How well do first-principles methods describe SrPdGe3 (I4mm)?

Lattice constant c. Calculations give 10.15 Å with GGA-PBEsol and 10.22 Å with r²SCAN. Measurements give 10.286 Å (X-ray powder diffraction) and 10.286 Å (BaNiSn3 type, powder, X-ray Rietveld refinement).

Superconducting temperature. Calculations give 1.2 K with r2SCAN, by Allen and Dynes formula, 1.2 K with r2SCAN, by McMillan's formula, 0.5 K with isotropic Eliashberg theory in PBEsol, 0.6 K with anisotropic Eliashberg theory in PBEsol, 1.1 K with r²SCAN, 1.2 K with isotropic Eliashberg theory in r2SCAN and 1.3 K with anisotropic Eliashberg theory in r2SCAN. Measurements give 1.5 K (BaNiSn3 type, polycrystal, resistivity) and 1.49 K (BaNiSn3 type, heat capacity).